When Ge (under 4.5 GPa pressure) is calculated with PBEsol, the B<sub>0</sub> is 89 GPa. Experimentally, Ge (diamond, Fd-3m) at ambient pressure has a bulk modulus of 76 GPa.
We ran PBE on rock-salt CaS (Fm-3m, cubic) and found that its B<sub>0</sub> is 57 GPa. When it is measured, the bulk modulus is 64 GPa (high-pressure equation of state).
We ran PET-OMAD-S (machine-learned potential) on Sr<sub>3</sub>PbSe<sub>4</sub> (Pm-3m, cubic) and found that its B<sub>0</sub> is 44 GPa.
We ran LDA on BeZnSe<sub>2</sub> (P-4m2, tetragonal) and found that its B<sub>0</sub> is 78 GPa.
We ran PBEsol on ScAlN2 (P3m1) (+2.4% biaxial strain in the (0001) plane) and found that its B<sub>0</sub> is 101 GPa.
When ordered Sn<sub>0.5</sub>Ge<sub>0.5</sub> (F-43m, cubic) is calculated with PBEsol, the B<sub>0</sub> is 53 GPa.
When NaYS<sub>2</sub> (R-3m, rhombohedral) is calculated with LDA, the B<sub>0</sub> is 54 GPa.
When TaWMoP<sub>3</sub> (P-6, hexagonal) is calculated with PBEsol, the B<sub>0</sub> is 236 GPa.
When MgTe (Cmc2<sub>1</sub>, orthorhombic) is calculated with PET-OMAD-S (machine-learned potential), the B<sub>0</sub> is 36 GPa.
We ran LDA on LaGa2 (P6/mmm) and found that its B<sub>0</sub> is 78 GPa.
When Zr<sub>2</sub>NbB<sub>6</sub> (R-3m, rhombohedral) is calculated with PET-OMAD-S (machine-learned potential), the B<sub>0</sub> is 223 GPa.
When ordered InSb<sub>0.25</sub>P<sub>0.75</sub> (P-43m, cubic) is calculated with PBEsol, the B<sub>0</sub> is 58 GPa.
When ordered AlAs<sub>0.25</sub>P<sub>0.75</sub> (P-43m, cubic) is calculated with PET-OMat-S (machine-learned potential), the B<sub>0</sub> is 79 GPa.
We ran PET-MAD-S 1.6 (machine-learned potential) on ZrNb<sub>3</sub>C<sub>4</sub> (Pmmm, orthorhombic) and found that its B<sub>0</sub> is 270 GPa.
When stishovite (SiO2) (P42/mnm) (+1% uniaxial strain along [100]) is calculated with PBEsol, the B<sub>0</sub> is 287 GPa. Experiment gives unstrained SiO2 (stishovite (rutile structure), P42/mnm) a bulk modulus of 316 GPa (298 K, adiabatic).
When TiPdGe (F-43m, cubic) is calculated with PET-OMat-S+D3(BJ) (machine-learned potential), the B<sub>0</sub> is 153 GPa.
When AlB2-type MoB<sub>2</sub> is calculated with r2SCAN, the B<sub>0</sub> is 313 GPa. In the lab, it shows a bulk modulus of 317 GPa (powder, synchrotron XRD in a diamond anvil cell to 32.1 GPa).
When B1 SrS (ε<sub>biax</sub> = -1.5% in the (001) plane) is calculated with PBEsol, the B<sub>0</sub> is 59 GPa. Measurements on unstrained SrS (Fm-3m) find a bulk modulus of 58 GPa.
We ran PBEsol on ordered ZnS<sub>0.5</sub>Te<sub>0.5</sub> (P3m1, trigonal) (ε<sub>biax</sub> = +1% in the (0001) plane) and found that its B<sub>0</sub> is 57 GPa.
When alpha-Ti is calculated with PBEsol, the B<sub>0</sub> is 119 GPa. In experiments on Ti (P63/mmc), the bulk modulus is 108.4 GPa (α).
When Na2BrCl (P4/mmm) is calculated with PBE, the B<sub>0</sub> is 21 GPa.
When ZnCdC2O6 (R-3) is calculated with PBEsol, the B<sub>0</sub> is 117 GPa.
When Na<sub>4</sub>HCl<sub>3</sub> (Pm-3m, cubic) is calculated with PBE, the B<sub>0</sub> is 23 GPa.
We ran PET-OMAD-S (machine-learned potential) on ordered GaP<sub>0.5</sub>Sb<sub>0.5</sub> (I-42d, tetragonal) and found that its B<sub>0</sub> is 63 GPa.